lanthanum copper germanide (La4Cu3Ge) [#25] was studied in TM, where its calculated energy gap equals 0.00 eV. Within DFT (PBEsol), rubidium lithium bismuth antimonide (Rb4Li2BiSb) [#38] (uniaxially strained by +1.5% along [001]) is found to have a calculated energy gap of 0.55 eV. Within DSH, potassium thallium chloride (K2TlCl3) [#71] (+0.5% biaxial strain parallel to (100)) is found to have a calculated energy gap of 6.58 eV. CdGaSbS [#160] (-2.4% biaxial strain parallel to (11-20)) was studied in HSE03, where its calculated energy gap equals 0.70 eV. Within HSE06 hybrid DFT, Ba2ZrTiO6 [Fm-3m] (-1.5% uniaxial strain along [111]) is found to have a calculated energy gap of 3.81 eV. Experiment gives unstrained Ba2ZrTiO6 (alloy, Pm-3m) a band gap of 3.3 eV (diffuse reflectance). Within B1WC, Sn2PbSiO8 [Cmmm] is found to have a calculated energy gap of 1.68 eV. Within WC, Al3PSb2 [#44] (+4.5% biaxial strain parallel to (001)) is found to have a calculated energy gap of 0.65 eV. B2 VRu (uniaxially strained by +1.5% along [111]) was studied in DFT-LDA, where its calculated energy gap equals 0.00 eV. When unstrained VRu (CsCl type, Pm-3m) is measured, the band gap is 0 eV (a metal, no gap). sodium bismuth hafnium oxide (NaBiHf2O6) [#44] (uniaxially strained by -1% along [001]) was studied in HISS+SOC, where its calculated energy gap equals 4.44 eV. Within HSE06 hybrid DFT, ordered MoIn0.5Ga0.5O4 [#44] (remark: doubtful) is found to have a calculated energy gap of 0.77 eV. Within DFT (PBEsol), LiY2AuO2Te2 [#115] (uniaxially strained by +0.8% along [100]) is found to have a calculated energy gap of 0.62 eV. Within HSE06 hybrid DFT, Ta2Al3Sn [Fmmm] is found to have a calculated energy gap of 0.00 eV. CsScGeBr6 [P312] (at 2 GPa) was studied in AM05, where its calculated energy gap equals 2.36 eV. Sb2O5 [Fdd2] (+2% biaxial strain in the (001) plane) was studied in HSE06 hybrid DFT, where its calculated energy gap equals 2.46 eV. Experimentally, Sb2O5 (phase not stated) has a band gap of 3.0 eV (anodic passive film on the metal). Within DFT (PBEsol), Na3AsSe4 [#121] (in the Na3SbSe4 lattice) is found to have a calculated energy gap of 1.29 eV. Hf4PbGeAs6 [#121] was studied in HSE06 hybrid DFT, where its calculated energy gap equals 0.00 eV. Within BLYP, Mg2NF [#166] is found to have a calculated energy gap of 0.65 eV. WSiC2 [R3m] was studied in r2SCAN meta-GGA, where its calculated energy gap equals 0.00 eV. Within OFR2, ordered Sc0.5Al0.5N [#156] is found to have a calculated energy gap of 3.27 eV. Within HSE06 hybrid DFT, Mg2Si [Fm-3m] (-2% biaxial strain in the (111) plane) is found to have a calculated energy gap of 0.47 eV. Measurements on unstrained Mg2Si (Fm-3m) find a band gap of 0.77 eV (extrapolated to 0 K). ordered Rb3AuI0.5Br1.5 [#5] was studied in DD-r2SCANH, where its calculated energy gap equals 5.20 eV. Within HSE06 hybrid DFT, InAlAsP [Pmmn] is found to have a calculated energy gap of 0.00 eV. Within r2SCAN+D3(BJ), BTe [#164] is found to have a calculated energy gap of 1.76 eV. InSbSeTe2 [C2/m] was studied in HSE06+D3(BJ) (remark: doubtful: the gap is so narrow that the bands may be crossed or inverted), where its calculated energy gap equals 0.14 eV.